First-principles data

We ran DFT (PBEsol) on wurtz-stannite Cu2CdSiSe4 (+2% uniaxial deformation along [100], cell otherwise fixed) and found that its calculated minimum direct band gap is 0.316 eV.

When SiO2 (silica) [#4] (8 GPa) is calculated with hybrid DFT (HSE06), the calculated minimum direct band gap is 7.838 eV. In the lab, SiO2 (P42/mnm) at ambient pressure shows an optical gap of 8.75 eV (single crystal, 290 K, optical absorption threshold).

We ran r2SCAN+rVV10 on SrPbMg2O2S2 [P3m1] and found that its calculated minimum direct band gap is 3.467 eV.

We ran hybrid DFT (HSE06) on GaB4As4Sb [#44] (same cell size and shape as GaB4P4Sb) and found that its calculated minimum direct band gap is 0.439 eV.

When chalcopyrite CuBS2 (+1.5% isotropic strain within the (100) plane) is calculated with PBEsol+D3(BJ), the calculated minimum direct band gap is 1.915 eV. Experiment gives unstrained CuBS2 (I-42d) a band gap of 3.61 eV (powder, UV-Vis diffuse reflectance).

We ran HISS on GaAl5P5Sb [P3m1] (on the lattice of GaAl5As5Sb) and found that its calculated minimum direct band gap is 0.935 eV.

When AuZrPO5 [C2/c] is calculated with hybrid DFT (HSE06), the calculated minimum direct band gap is 4.085 eV.

When BaAg2S2 [#164] is calculated with DFT (PBEsol), the calculated minimum direct band gap is 0.872 eV.

When Fr2Ag3Cl5 [#12] is calculated with DD-r2SCANH, the calculated minimum direct band gap is 5.344 eV.

We ran DFT (PBEsol) on Sb2Te5 [#43] and found that its calculated minimum direct band gap is 0.812 eV.

We ran HISS on TiRuO3 [#148] and found that its calculated minimum direct band gap is 2.569 eV and its harmonic mean of the directional hole effective masses is 2.086 m_e.

When Sr2IrH5 [I4mm] is calculated with evGW@r2SCAN, the calculated minimum direct band gap is 1.811 eV.

We ran hybrid DFT (HSE06) on SrCaMgS3 [#15] and found that its calculated minimum direct band gap is 4.088 eV.

We ran HISS on LiFe2IO6 [#146] and found that its calculated minimum direct band gap is 3.869 eV and its maximum local spin moment is 4.148 μ_B.

When Y2Ge2O7 (yttrium pyrogermanate) [#12] (+2% biaxial strain parallel to (001), zero out-of-plane strain) is calculated with DD-RSH-CAM, the calculated minimum direct band gap is 7.703 eV.

We ran hybrid DFT (HSE06) on PbSiGe6 [I-4] (remark: doubtful) and found that its calculated minimum direct band gap is 0.210 eV.

When HgSnF6 [R-3] (on the lattice of HgPbF6) is calculated with DD-r2SCANH, the calculated minimum direct band gap is 7.396 eV.

When Ga5P3Sb2 [#119] is calculated with hybrid DFT (HSE06), the calculated minimum direct band gap is 1.236 eV.

We ran hybrid DFT (HSE06) on SrThBr6 [#148] (+1% isotropic strain within the (0001) plane) and found that its calculated minimum direct band gap is 5.557 eV.

When Na2BaSiSe4 [#121] is calculated with SCAN, the calculated minimum direct band gap is 2.670 eV.

When Rb2NaAsCl6 [#225] is calculated with DFT (r2SCAN), the calculated minimum direct band gap is 3.573 eV.

When ZnBiI [Cmcm] (+1.6% uniaxial strain along [001], other dimensions held) is calculated with PBEsol0 (remark: doubtful), the calculated minimum direct band gap is 0.953 eV.

We ran HISS+SOC on 4H-tin disulfide (sheared by +1.5% between the [1-100] and [11-20] axes) and found that its calculated minimum direct band gap is 2.827 eV. Experiment gives unstrained SnS2 (CdI2 type, P-3m1) a smallest direct gap of 2.88 eV (single crystal, forbidden direct transitions, optical absorption).

We ran DFT (LDA) on Y2O2Te (yttrium oxytelluride) [#139] and found that its calculated minimum direct band gap is 2.259 eV.

We ran TASK on CsNaSeF6 [P312] and found that its calculated minimum direct band gap is 5.619 eV.

We ran B1WC on InGa2Al2N5 [R3m] and found that its calculated minimum direct band gap is 2.003 eV.

When MoN2 (molybdenum dinitride) [#187] (-3% biaxial strain parallel to (0001), zero out-of-plane strain) is calculated with rVV10, the calculated minimum direct band gap is 1.242 eV.

When CaBi2ZrO6 [#146] (6 GPa) is calculated with DFT (PBEsol), the calculated minimum direct band gap is 3.172 eV.

We ran DSH on AlN (aluminum nitride) [#160] (ε_[0001] = +0.8%, uniaxial) and found that its calculated minimum direct band gap is 6.464 eV. Measurements on AlN (F-43m) find a smallest direct gap of 5.93 eV (film, spectroscopic ellipsometry).

When NaLi2Nb3O6 [#8] is calculated with r2SCAN+rVV10, the calculated minimum direct band gap is 1.898 eV.

When Mg2Zn2STe3 [#25] (ε_[100] = +1%, uniaxial) is calculated with PBEsol+U, the calculated minimum direct band gap is 1.301 eV.

When BaS2O6 [#146] is calculated with DD-r2SCANH+SOC, the calculated minimum direct band gap is 9.878 eV.